First-principles data

formula; symmetry; case; experiment; method; remark; result
ZnTl3AsSe4; P1; -; -; PET-MAD-S 1.6+D3(BJ) (machine-learned potential); -; "arithmetic mean of the Voigt and Reuss shear moduli 16.85 GPa; E_VRH 43.06 GPa; Hill-averaged Poisson ratio 0.278; polycrystalline longitudinal sound velocity 2.802 km/s; polycrystalline shear wave velocity 1.554 km/s; elastic Debye temperature θ_D 169.2 K"
monoclinic Cr5Te8; C2/m; -; -; r2SCAN; -; atomic volume 26 Å3/atom
SrEuAg2Cu2Ge4; C222; -; -; PBEsol; -; "lattice parameter a 6.046 Å; b 10.46 Å; c 6.019 Å; calculated density 7.620 g/cc; mean NN distance 2.654 Å"
FrRb2TaTe4; I-42m; -; -; SOGGA11; -; atomic volume 60 Å3/atom
Sc4PtAu2Ga; R-3m; -; -; PBEsol; -; wavenumber of the lowest-lying optical phonon at the Brillouin zone centre (negative if imaginary) 30.94 cm^-1
Ga2Al3P5; Cm; -0.75% uniaxial strain along [100]; -; PBEsol; -; "strong optical absorption onset E_onset at 10 μm⁻¹ 2.983 eV; 589 nm reflectivity 31.41 %; index of refraction n for 589 nm light 3.550; k (589 nm) 0.006; index of refraction n for 193 nm light 1.213; k (193 nm) 2.787"
LiF2H; R-3m; +1.5% biaxial strain in the (11-20) plane; -; LDA; -; "energy relative to the unstrained structure 1.429 meV/atom; average in-plane stress (σ_xx + σ_yy)/2 (tensile > 0) 2.512 GPa"
Co2Pt2NiAl; C2/m; -1.5% uniaxial strain along [001]; -; PBEsol; -; "lattice parameter a 8.229 Å; b 3.720 Å; c 5.137 Å; calculated density 13.26 g/cc; mean NN distance 2.544 Å; minimum first-shell distance around Al 2.536 Å"
O1-nickel dioxide; P-3m1; -1.5% uniaxial strain along [0001]; -; HSE06+D3; doubtful: two programs disagree under rVV10; c 4.520 Å
Sc2CoAs; Amm2; +2.4% biaxial strain in the (010) plane; -; r2SCAN; -; "lattice parameter a 3.978 Å; b 3.507 Å; c 10.16 Å; calculated density 5.243 g/cc; mean NN distance 2.640 Å; minimum first-shell distance around As 2.547 Å"
CsClF6; R-3m; -; -; mBJ; -; median photon energy hν for optical transitions 8.246 eV
Ba2WTiO6; Fm-3m; -; -; HISS; -; theoretical E_gap 0.0 eV
Mo3S2Te4; P3m1; -; -; HSE06; -; theoretical E_gap 0.0 eV
CeLaCd3Pb3; P-4m2; +2.4% biaxial strain in the (100) plane; -; r2SCAN; -; atomic volume 28 Å3/atom
MgSnP2O8; C2/m; -1% biaxial strain in the (010) plane; -; HSE06; -; theoretical E_gap 5.0 eV
Nb3VO8F4; Pmm2; -; -; r2SCAN; -; electron effective mass 1.09 mₑ
PtNi2Ge4; R-3m; -; -; HSE06; -; bulk modulus B_0 143 GPa
Ba5Ga5Sn; P-6m2; -1.2% biaxial strain in the (0001) plane; unstrained Ba5Ga5Sn (P-6m2): a = 5.995, c = 10.86 Å (diffraction); r2SCAN; -; "lattice parameter a 5.995 Å; c 10.90 Å; calculated density 5.650 g/cc; mean NN distance 3.110 Å; minimum first-shell distance around Ba 3.461 Å; longest Ba–neighbour distance in the first coordination sphere 4.463 Å"
Rb2Sn2AsBi; P3m1; -; -; SevenNet-l3i5 (machine-learned potential); -; bulk modulus B_0 16 GPa
CuTi2Te4; C2/m; -; -; HSEsol+SOC; -; theoretical E_gap 0.0 eV
Sc2TiPd; P4/mmm; -; -; PBEsol; -; "C13 77.23 GPa; C33 122.3 GPa; C44 58.78 GPa; Hill-averaged Poisson ratio 0.303; polycrystalline longitudinal sound velocity 5.331 km/s; polycrystalline shear wave velocity 2.833 km/s"
Rb2InH5; P4/mmm; -; -; LDA; -; bulk modulus B_0 20 GPa
Mg3Cd2ZnS6; P-4m2; -; -; LDA; -; theoretical E_gap 1.9 eV
SrPt2PbGe; P4/nmm; -; -; r2SCAN+SOC; -; density of states N(E) averaged over approximately E_F ± 0.2 eV 0.459 states/eV per atom